* AlN [No. 225], -1.2% isotropic strain within the (001) plane: AM05 (remark: without LO-TO splitting) highest zone-center phonon frequency 517 cm-1; vs experiment: AlN (F-43m): highest zone-centre phonon 646 cm⁻¹ (film, infrared spectroscopic ellipsometry)
* Ag2UO4 [No. 139]: HSE06 hybrid DFT (remark: without LO-TO splitting) highest zone-center phonon frequency 758 cm-1
* TiTaNbIr [No. 216], -1.5% (001) biaxial strain, out-of-plane dimension fixed: HSE06 hybrid DFT (remark: without LO-TO splitting) highest zone-center phonon frequency 273 cm-1
* VGe [No. 198], with the lattice vectors of RuGe: HSE06 hybrid DFT (remark: without LO-TO splitting) highest zone-center phonon frequency 340 cm-1
* Sn2Si2CGe3 [Amm2], at 8 GPa: HSE06 hybrid DFT (remark: without LO-TO splitting) highest zone-center phonon frequency 587 cm-1
* CsNa2As [No. 166]: PET-MAD-S 1.6 (machine-learned potential) (remark: without LO-TO splitting) highest zone-center phonon frequency 205 cm-1
* V5Al [No. 65]: HSE06 hybrid DFT (remark: without LO-TO splitting) highest zone-center phonon frequency 390 cm-1
* ZrTaAg [No. 129]: DFT (PBEsol) (remark: without LO-TO splitting) highest zone-center phonon frequency 187 cm-1